First-principles data

CuNiSn in No. 139 was studied in PBE, where its mean density of states in a window of roughly ±0.2 eV centred on EF equals 0.437 states/eV per atom, its Hill-averaged shear modulus GH equals 43.22 GPa, its aggregate Young's modulus Y (VRH) equals 115.6 GPa, its C11 equals 147.5 GPa, its C12 equals 110.1 GPa and its C13 equals 94.26 GPa. HfZrBr8 in No. 3 (cell parameters taken from HfZrCl8) was studied in PBE+D3(BJ), where its mean nearest-neighbour distance equals 2.523 Å and its avg. 1NN shell distance (Br site) equals 2.615 Å. Within PBE, In2GaBSb4 in No. 160 is found to have a mean density of states in a window of roughly ±0.2 eV centred on EF of 0.109 states/eV per atom. Within PBEsol, 3C-SiC in No. 216 ((111)-plane biaxial strain: +2%) is found to have a calculated minimum direct band gap of 4.250 eV. In the lab, unstrained SiC (3C, F-43m) shows a smallest direct gap of 6.0 eV (298 K). Within PBEsol, CaZnO2 in No. 166 is found to have a volume of 11.5 A^3/atom. Within SevenNet-l3i5+D3(BJ) (machine-learned potential), Sr2Zr2OSe5 in No. 38 is found to have a volume of 25.1 A^3/atom. Within r2SCAN, Ti2GeSi3 in No. 5 is found to have a lattice constant a of 4.843 Å, a lattice parameter b of 8.338 Å, a unit cell dimension c of 4.928 Å, a theoretical density of 4.839 g/cm3, a mean nearest-neighbour distance of 2.553 Å and a ∠(a, c) of the conventional cell of 119.4 deg. Within PET-OMat-S (machine-learned potential), NiSi in No. 59 ([010] axis strained by +2.4%, remaining dimensions unchanged) (remark: without LO-TO splitting) is found to have a highest phonon wavenumber at q = 0 (without LO–TO splitting) of 413 1/cm. Experiment gives NiSi (Pnma) a highest zone-centre phonon of 398 cm⁻¹ (film, Raman scattering at room temperature). Within PET-MAD-S 1.6 (machine-learned potential), ScInN2 in R-3m (+0.75% uniaxial strain along [0001]) is found to have a total energy per atom referenced to zero strain of 0.691 meV atom⁻¹ and an axial stress under uniaxial loading (tensile positive) of 2.505 GPa. Pb2BiNbO6 in P4/mmm was studied in PBE, where its mean density of states in a window of roughly ±0.2 eV centred on EF equals 0.201 states/eV per atom. HfZr4O10 in No. 87 ((100)-plane biaxial strain: +1%) was studied in HSE06, where its calculated band gap equals 4.83 eV. TiTaCoAl in No. 47 (sheared by +1.12% between the [001] and [100] axes) was studied in PBE, where its mean nearest-neighbour distance equals 2.689 Å, its shortest Ti nearest-neighbour distance equals 2.689 Å and its longest Ti–X distance (X = first-shell neighbor) equals 2.876 Å. Cs4ZnPAs in No. 160 was studied in revPBE+D3(BJ), where its hole effective mass (harmonic mean over directions) equals 1.285 m_0. Within GW (G0W0@PBE), BN in No. 187 ([11-20] axis strained by +1%, remaining dimensions unchanged) is found to have a calculated band gap of 5.75 eV. In experiments on unstrained BN (P-6m2), the optical gap is 6.04 eV (deep-UV cryogenic micro-photoluminescence of the exciton). A two-dimensional structure of PtTe2 (in-plane strain: +2%, biaxial) was studied in PBEsol, where its mean in-plane stress (σxx + σyy)/2 (negative in compression) equals 1.663 N/m. Within PET-OMat-S (machine-learned potential), Zr3V3C4 in P3m1 is found to have a formation energy from the elements of -0.45 eV per atom. CdHgZnS3 in P3m1 (-3.6% biaxial strain in the (0001) plane) was studied in PBEsol, where its lattice constant a equals 3.871 Å, its unit cell dimension c equals 10.23 Å, its theoretical density equals 5.938 g/cm3, its mean nearest-neighbour distance equals 2.396 Å, its shortest Cd nearest-neighbour distance equals 2.480 Å and its longest Cd–X distance (X = first-shell neighbor) equals 2.498 Å. Within r2SCAN, CdZn3S2Se2 in No. 160 ((11-20)-plane biaxial strain: +1.2%) is found to have a calculated band gap of 1.65 eV. Within PBE+U, FeSiO3 in C2/c is found to have a formation energy from the elements of -2.58 eV per atom. In the lab, Fe2Si2O6 (ferrosilite, Pbca) shows a formation enthalpy of -2388.8 kJ/mol, or -2.4758 eV/atom (298 K). Within SevenNet-l3i5 (machine-learned potential), Ba2SrHf3O9 in No. 65 is found to have a formation energy from the elements of -3.38 eV per atom. Within r2SCAN, TiVO4 in I-4m2 (started as I-4m2) is found to have a calculated band gap of 0.00 eV. Within r2SCAN, HgAgO in No. 216 is found to have a formation energy from the elements of 0.00 eV per atom. BaSrZr2O6 in No. 123 was studied in r2SCAN, where its lattice constant a equals 4.176 Å, its unit cell dimension c equals 8.351 Å, its theoretical density equals 5.739 g/cm3 and its mean nearest-neighbour distance equals 2.251 Å. Within PBE+U, CePd2Si2 in No. 139 is found to have a calculated band gap of 0.00 eV. In experiments on it, the band gap is 0 eV (a metal, no gap).